DFT results

1. cubic CrRh<sub>3</sub> [Pm-3m, no. 221]: r²SCAN calculated band gap 0.0 eV
2. cubic Ca<sub>6</sub>HfSe<sub>8</sub> [Fm-3m, no. 225]: G0W0 with spin-orbit coupling calculated band gap 3.4 eV
3. orthorhombic RhSn [Pnma, no. 62]: r²SCAN bulk modulus 130 GPa
4. CaNi2Zn3 [P6/mmm], (10-10) surface, no spin: r²SCAN work function 3.9 eV
5. orthorhombic Hg<sub>2</sub>CdTe<sub>2</sub>S [Imm2, no. 44]: HSE calculated band gap 0.4 eV
6. rhombohedral LaHf<sub>3</sub>N<sub>4</sub> [R-3m, no. 166]: r²SCAN bulk modulus 222 GPa
7. triclinic RaSi<sub>7</sub>P<sub>10</sub> [P1, no. 1]: HSE calculated least direct gap 1.54 eV, calculated band gap with spin-orbit coupling 1.44 eV
8. cubic CaCu<sub>3</sub>Ti<sub>4</sub>O<sub>12</sub> [Im-3, no. 204], (100) facet: r²SCAN ionization energy 5.2 eV
9. trirutile V<sub>2</sub>WO<sub>6</sub>: r²SCAN volume 11 Å³/atom; vs lab value: volume = 10.54 Å³/atom (diffraction)
10. rhombohedral RbErS<sub>2</sub> [R-3m, no. 166]: r2SCAN+rVV10 density 5.00 g/cm³, energy above competing phases -112 meV/atom
11. spinel Ni<sub>2</sub>GeO<sub>4</sub>, start: HSE06: G₀W₀@HSE06 band gap by G0W0 from HSE06 4.78 eV, least direct gap within one spin by G0W0 from HSE06 4.78 eV, splitting of the conduction edge between the spins by G0W0 from HSE06 0.00 eV, splitting of the valence edge between the spins by G0W0 from HSE06 0.00 eV
12. tetragonal Fe<sub>8</sub>Ir [I4/mmm, no. 139], (101) facet: r²SCAN surface energy 2.6 J/m2
13. tetragonal BaCu<sub>2</sub>O<sub>2</sub> [I4<sub>1</sub>/amd, no. 141]: r²SCAN density 5.98 g/cm³, energy above competing phases -4 meV/atom, cohesive energy 4.60 eV/atom
14. hexagonal RbAgTe [P6<sub>3</sub>/mmc, no. 194]: r2SCAN+rVV10 shear modulus 17 GPa, Young's modulus 42 GPa
15. SrCaP2 [P-62m]: diffusion Monte Carlo on cohesion (with LDA's fixed nodes, against r2SCAN+rVV10) correction by diffusion Monte Carlo to the cohesive energy -0.37 eV per atom
16. hexagonal Ba<sub>5</sub>Ru<sub>2</sub>O<sub>10</sub> [P6<sub>3</sub>/mmc, no. 194], (10-12) facet: r²SCAN surface energy 0.8 J/m2
17. monoclinic BaBiF<sub>5</sub> [P2<sub>1</sub>/c, no. 14]: r2SCAN+rVV10 density 6.58 g/cm³, energy above competing phases 29 meV/atom, cohesive energy 4.67 eV/atom
18. orthorhombic La<sub>2</sub>TiN<sub>3</sub> [Immm, no. 71]: r²SCAN shear modulus 85 GPa, Young's modulus 213 GPa
19. tetragonal BaRuB [P4/nmm, no. 129]: vdW-DF3-opt2 net moment 0.2 μB/atom
20. orthorhombic Sc<sub>2</sub>TiO<sub>5</sub> [Cmc2<sub>1</sub>, no. 36]: r²SCAN volume 12 Å³/atom
21. Cu2MnAl Heusler alloy [Fm-3m]: r²SCAN energy of formation -0.2 eV/atom
22. monoclinic Mg<sub>2</sub>Si<sub>5</sub>N<sub>8</sub> [Cc, no. 9], (310) facet: r2SCAN+rVV10 surface energy 2.5 J/m2
23. tetragonal BiCuOS [P4/nmm, no. 129], (103) facet: r²SCAN (remark: may be polar) surface energy 0.6 J/m2
24. cubic V<sub>6</sub>IrSi [Pm-3, no. 200], u: 6.9, j: 0.88, double counting: fixed, bands: r2scan, kelvin: 600: r2SCAN+DMFT at 600 K with U = 6.9 eV, J = 0.88 eV and a fixed double counting magnetic ions' share of the states at the poorer edge of the gap by DMFT, taken as 0 if there is no gap or a wide band sets it 0.00 %
25. monoclinic CsSc<sub>5</sub>Se<sub>8</sub> [C2/m, no. 12]: r²SCAN energy of formation -2.0 eV/atom
26. LiZnSb [F-43m], (110) surface: r²SCAN surface energy 0.4 J/m2
27. cubic MnCo<sub>3</sub> [Fm-3m, no. 225]: r²SCAN volume 12 Å³/atom
28. orthorhombic Ba<sub>2</sub>SeO<sub>5</sub> [Fmm2, no. 42]: r²SCAN shear modulus 19 GPa, Young's modulus 49 GPa
29. monoclinic Sr<sub>8</sub>Bi<sub>4</sub>O<sub>17</sub> [Cm, no. 8]: GW (G₀W₀@r2SCAN) calculated band gap 2.4 eV
30. BiSe2 [C2/m]: HSE calculated band gap 1.2 eV
31. Hf5Si3 [P63/mcm]: r²SCAN volume 18 Å³/atom
32. SrS2 [I4/mcm]: diffusion Monte Carlo on cohesion (with LDA's fixed nodes, against r2SCAN) correction by diffusion Monte Carlo to the cohesive energy -0.04 eV per atom